{"compound": "intermetallic Pd₈InGa₂", "space_group": "Immm, #71", "system": "(001)-oriented surface, 18.2 Å film", "method": "rev-vdW-DF2", "work function [eV]": 5.02}
{"compound": "intermetallic SrPtCuAl₅", "space_group": "Imm2, #44", "system": "(010)-oriented surface, 14.6 Å film", "method": "HSE06 hybrid DFT", "work function [eV]": 3.84}
{"compound": "1T-PdSe₂", "system": "two-dimensional structure, 2 layers", "expt.": "PdSe2 (puckered pentagonal layered, Pbca): work function = 4.88 eV (film, 20 layers, Kelvin probe force microscopy)", "method": "BEEF-vdW", "work function [eV]": 5.28}
{"compound": "D019 Co₃Pt", "system": "(0001)-oriented surface, 8.2 Å film", "method": "DFT (PBEsol)", "work function [eV]": 5.23}
{"compound": "intermetallic PdAg₂", "space_group": "I4/mmm, #139", "system": "(001)-oriented surface, 17.8 Å film", "method": "SCAN+rVV10", "remark": "doubtful", "work function [eV]": 4.50}
{"compound": "Fe₂TlS₂ (iron thallium sulfide)", "space_group": "I4/mmm, #139", "system": "(100)-oriented surface, 7.3 Å film", "method": "BEEF-vdW", "work function [eV]": 4.50}
{"compound": "intermetallic Sc₄Zr₅", "space_group": "I4/mmm, #139", "system": "(101)-oriented surface, 8.1 Å film", "method": "HSE06 hybrid DFT", "work function [eV]": 3.22}
{"compound": "LaFeCN", "space_group": "P4/nmm, #129", "system": "(100)-oriented surface, 7.2 Å film", "method": "BLYP", "work function [eV]": 2.12}
{"compound": "intermetallic ZnInGa", "space_group": "C2/m, #12", "system": "(001)-oriented surface, 17.9 Å film", "method": "HSE06 hybrid DFT", "work function [eV]": 4.06}
{"compound": "Rh3Pt7", "space_group": "C2/m", "system": "(100) surface, 6.9 Å film", "method": "r2SCAN meta-GGA", "work function [eV]": 4.72}
{"compound": "Rh₅Ge₃ (rhodium germanide)", "system": "(100) slab, about 14 Å thick, with Pt for the outermost Rh", "method": "HSE06 hybrid DFT", "work function [eV]": 4.79}
{"compound": "D022 WNi₃", "system": "(100)-oriented surface, 7.1 Å film", "method": "optB86b-vdW", "work function [eV]": 5.11}
{"compound": "intermetallic CrAl₁₂", "system": "(001) slab, about 8 Å thick, with Zn for the outermost Al", "method": "r2SCAN meta-GGA", "work function [eV]": 4.22}
{"compound": "NiNb₂S₄Se₂", "system": "Te at the S position (next to 3 Nb) in a sheet, 1 in 12", "method": "DFT (PBEsol)", "remark": "doubtful", "work function [eV]": 5.27}
{"compound": "Fr₂TaCl₆ (francium tantalum chloride)", "space_group": "Fm3̄m, #225", "system": "(111)-oriented surface, 12.0 Å film", "method": "r2SCAN+SOC", "work function [eV]": 3.20}
{"compound": "intermetallic MgFe₄Rh₅", "space_group": "P4/mmm, #123", "system": "(110)-oriented surface, 4.2 Å film", "method": "DFT-LDA", "work function [eV]": 4.72}